Calculated properties

[r2SCAN+rVV10] CuCrP2S6 (space group P21/c), at 600 K: κL = 2.2 W/mK, lattice thermal conductivity κ_pure of isotopically pure material = 2.2 W/mK, phonon thermal conductivity κph in grains of size 100 nm = 1.7 W/mK, thermal diffusivity of the lattice = 1.1 mm²/s, isochoric volumetric heat capacity = 2.01 MJ/(m³ K), heat-capacity-weighted anharmonic phonon linewidth as a percentage of frequency = 3.2
[r2SCAN+U] In2VO5 (space group Pna21), at 300 K: κL = 4.9 W/mK, lattice thermal conductivity κ_pure of isotopically pure material = 5.0 W/mK, phonon thermal conductivity κph in grains of size 100 nm = 3.3 W/mK, thermal diffusivity of the lattice = 1.8 mm²/s, isochoric volumetric heat capacity = 2.76 MJ/(m³ K), heat-capacity-weighted anharmonic phonon linewidth as a percentage of frequency = 3.0
[DFT (r2SCAN)] TaO2 (space group No. 88), at T = 600 K: κL = 3.3 W/mK, lattice thermal conductivity κ_pure of isotopically pure material = 3.3 W/mK, phonon thermal conductivity κph in grains of size 100 nm = 2.9 W/mK, thermal diffusivity of the lattice = 1.0 mm²/s, isochoric volumetric heat capacity = 3.28 MJ/(m³ K), heat-capacity-weighted anharmonic phonon linewidth as a percentage of frequency = 5.4
[DFT (r2SCAN)] PdCaTeO6 (space group No. 163), at T = 600 K: κL = 6.3 W/mK, lattice thermal conductivity κ_pure of isotopically pure material = 6.3 W/mK, phonon thermal conductivity κph in grains of size 100 nm = 4.9 W/mK, thermal diffusivity of the lattice = 2.1 mm²/s, isochoric volumetric heat capacity = 2.93 MJ/(m³ K), heat-capacity-weighted anharmonic phonon linewidth as a percentage of frequency = 1.6
[DFT (r2SCAN)] Nb2BaO6 (space group No. 12), at T = 300 K: κL = 3.7 W/mK, lattice thermal conductivity κ_pure of isotopically pure material = 3.7 W/mK, phonon thermal conductivity κph in grains of size 100 nm = 2.7 W/mK, thermal diffusivity of the lattice = 1.8 mm²/s, isochoric volumetric heat capacity = 2.03 MJ/(m³ K), heat-capacity-weighted anharmonic phonon linewidth as a percentage of frequency = 3.7
[r2SCAN+U] trirutile VTa2O6, at T = 300 K: κL,a = 10 W/mK, κL along b = 10 W/mK, lattice thermal conductivity along the c axis = 8.5 W/mK
[DFT (r2SCAN)] Mn3Sr2Sb2O2 (space group No. 139), at T = 600 K (remark: metallic, and in good metals electrons carry most of the heat; the lattice part leaves out scattering by electrons, so may be too high): κL,a = 1.8 W/mK, κL along b = 1.8 W/mK, lattice thermal conductivity along the c axis = 0.96 W/mK
[DFT (r2SCAN)] Ca3Al2N4 (space group C2/c), at 300 K: κL,a = 5.5 W/mK, κL along b = 5.5 W/mK, lattice thermal conductivity along the c axis = 6.3 W/mK
[DFT (r2SCAN)] MoTe2O7 (space group No. 14), at T = 600 K: κL,a = 1.1 W/mK, κL along b = 0.98 W/mK, lattice thermal conductivity along the c axis = 1.2 W/mK
[DFT (r2SCAN)] Sc2YN3 (space group No. 164), at T = 300 K: κL = 16 W/mK, lattice thermal conductivity κ_pure of isotopically pure material = 16 W/mK, phonon thermal conductivity κph in grains of size 100 nm = 10 W/mK, thermal diffusivity of the lattice = 6.1 mm²/s, isochoric volumetric heat capacity = 2.62 MJ/(m³ K), heat-capacity-weighted anharmonic phonon linewidth as a percentage of frequency = 1.7
[DFT (r2SCAN)] IrCdSr3O6 (space group No. 167), at T = 300 K: κL = 4.1 W/mK, lattice thermal conductivity κ_pure of isotopically pure material = 4.1 W/mK, phonon thermal conductivity κph in grains of size 100 nm = 3.1 W/mK, thermal diffusivity of the lattice = 1.6 mm²/s, isochoric volumetric heat capacity = 2.48 MJ/(m³ K), heat-capacity-weighted anharmonic phonon linewidth as a percentage of frequency = 2.7
[DFT (r2SCAN)] TbNaS2 (space group No. 166), at T = 600 K: κL = 1.9 W/mK, lattice thermal conductivity κ_pure of isotopically pure material = 1.9 W/mK, phonon thermal conductivity κph in grains of size 100 nm = 1.6 W/mK, thermal diffusivity of the lattice = 1.1 mm²/s, isochoric volumetric heat capacity = 1.78 MJ/(m³ K), heat-capacity-weighted anharmonic phonon linewidth as a percentage of frequency = 5.3
[DFT (r2SCAN)] PtP2O7 (space group P21/c), at 600 K: κL,a = 3.2 W/mK, κL along b = 3.1 W/mK, lattice thermal conductivity along the c axis = 4.4 W/mK
[DFT (r2SCAN)] TiO2-II, at T = 300 K: κL,a = 8.1 W/mK, κL along b = 5.6 W/mK, lattice thermal conductivity along the c axis = 9.1 W/mK; vs lab value: TiO2 (phase not stated): thermal conductivity 12.6 W/(m K) (along c, 309 K); TiO2 (tetragonal): thermal conductivity 8.4 W/(m K) (single crystal, in the basal plane, 298 K)
[r2SCAN+U] CrFeF6 (space group No. 148), at T = 600 K: κL = 4.9 W/mK, lattice thermal conductivity κ_pure of isotopically pure material = 4.9 W/mK, phonon thermal conductivity κph in grains of size 100 nm = 4.2 W/mK, thermal diffusivity of the lattice = 1.5 mm²/s, isochoric volumetric heat capacity = 3.24 MJ/(m³ K), heat-capacity-weighted anharmonic phonon linewidth as a percentage of frequency = 4.4
[r2SCAN+U] CoGa(BO3)2 (space group R-3), at 300 K: κL = 29 W/mK, lattice thermal conductivity κ_pure of isotopically pure material = 29 W/mK, phonon thermal conductivity κph in grains of size 100 nm = 15 W/mK, thermal diffusivity of the lattice = 9.7 mm²/s, isochoric volumetric heat capacity = 2.95 MJ/(m³ K), heat-capacity-weighted anharmonic phonon linewidth as a percentage of frequency = 0.82
[DFT (r2SCAN)] defect chalcopyrite Al2HgS4, at T = 600 K: κL,a = 1.1 W/mK, κL along b = 1.1 W/mK, lattice thermal conductivity along the c axis = 1.3 W/mK
[DFT (r2SCAN)] orthorhombic MgLiN, at T = 600 K: κL = 4.9 W/mK, lattice thermal conductivity κ_pure of isotopically pure material = 4.9 W/mK, phonon thermal conductivity κph in grains of size 100 nm = 4.3 W/mK, thermal diffusivity of the lattice = 1.3 mm²/s, isochoric volumetric heat capacity = 3.69 MJ/(m³ K), heat-capacity-weighted anharmonic phonon linewidth as a percentage of frequency = 5.9
[DFT (r2SCAN)] V2MnSe4 (space group No. 12), at T = 600 K: κL = 2.1 W/mK, lattice thermal conductivity κ_pure of isotopically pure material = 2.1 W/mK, phonon thermal conductivity κph in grains of size 100 nm = 1.8 W/mK, thermal diffusivity of the lattice = 1.0 mm²/s, isochoric volumetric heat capacity = 2.03 MJ/(m³ K), heat-capacity-weighted anharmonic phonon linewidth as a percentage of frequency = 3.1
[DFT (r2SCAN)] Sr6YRh(BO3)6 (space group R-3), at 600 K: κL = 1.3 W/mK, lattice thermal conductivity κ_pure of isotopically pure material = 1.3 W/mK, phonon thermal conductivity κph in grains of size 100 nm = 1.2 W/mK, thermal diffusivity of the lattice = 0.45 mm²/s, isochoric volumetric heat capacity = 2.91 MJ/(m³ K), heat-capacity-weighted anharmonic phonon linewidth as a percentage of frequency = 5.3
[DFT (r2SCAN)] A-type Y2O3, at T = 300 K: κL,a = 5.8 W/mK, κL along b = 5.8 W/mK, lattice thermal conductivity along the c axis = 5.9 W/mK; vs lab value: Y2O3 (Ia-3): thermal conductivity 13.6 W/(m K) (295 K); Y2O3 (cubic, Ia-3): thermal conductivity 13.4 W/(m K) (single crystal)
[DFT (r2SCAN)] MgAs4 (space group No. 92), at T = 600 K: κL = 1.5 W/mK, lattice thermal conductivity κ_pure of isotopically pure material = 1.5 W/mK, phonon thermal conductivity κph in grains of size 100 nm = 1.2 W/mK, thermal diffusivity of the lattice = 0.86 mm²/s, isochoric volumetric heat capacity = 1.73 MJ/(m³ K), heat-capacity-weighted anharmonic phonon linewidth as a percentage of frequency = 3.2
[DFT (r2SCAN)] Sc2Se3 (space group R-3), at 300 K: κL = 4.3 W/mK, lattice thermal conductivity κ_pure of isotopically pure material = 4.4 W/mK, phonon thermal conductivity κph in grains of size 100 nm = 2.8 W/mK, thermal diffusivity of the lattice = 2.7 mm²/s, isochoric volumetric heat capacity = 1.59 MJ/(m³ K), heat-capacity-weighted anharmonic phonon linewidth as a percentage of frequency = 1.5
[r2SCAN+rVV10] Hg2WO4 (space group C2/c), at 300 K: κL,a = 2.3 W/mK, κL along b = 1.0 W/mK, lattice thermal conductivity along the c axis = 2.6 W/mK